DFT results

PET-OMat-S (machine-learned potential) gives trigonal WMoN2 (No. 156) (under biaxial strain of +1.5% in the (0001) plane, other dimensions fixed) an energy relative to the unstrained cell of 9.404 meV/atom and a mean in-plane stress, positive in tension of 9.545 GPa.
As measured, C (Fd-3m) has a volume of 5.67 Å³/atom (diffraction). RPBE predicts that rhombohedral C (No. 148) has a volume of 5.7 Å³/atom.
r2SCAN+rVV10 predicts that hexagonal HfSeTe (No. 187) (at the lattice parameters of MoSeTe) has a density of states within about 0.2 eV of the Fermi level of 0.664 states/eV per atom.
PBE predicts that cubic ZnTiIr2 (No. 225) ((111) biaxial strain, ε = -2.4%) (remark: doubtful) has a density of states within about 0.2 eV of the Fermi level of 0.098 states/eV per atom.
PBEsol gives tetragonal KScTi2O6 (No. 123) (remark: doubtful) a mean electron mass of 0.56 m_e.
LDA gives a 2D sheet of WTe2 an electron affinity of 3.73 eV.
PBE predicts that HgZnTe2 (R3m) (+2.4% biaxial strain in the (0001) plane, other dimensions held) has a lowest optical phonon at the zone centre (negative if imaginary) of 45.78 cm⁻¹.
PBE+U gives cubic Eu12Rh6Pb (No. 204) a lattice constant a of 10.52 Å.
PBE+U predicts that triclinic Sr2Fe7F18 (No. 2) has a volume of 13.8 Å³/atom.
PBE predicts that hexagonal GdHgCd (No. 194) has a largest spin moment on one atom of 6.853 μB.
Experimentally, RuAl (Pm-3m) at ambient pressure has a band gap of 0 eV (metallic, no gap). PBE predicts that B2 RuAl (Pm-3m) (at 12 GPa) has a calculated band gap of 0.00 eV.
Experimentally, ZnSe (F-43m) has a volume of 22.76 Å³/atom (diffraction). Stillinger-Weber (force field) predicts that sphalerite ZnSe has a volume of 22.8 Å³/atom.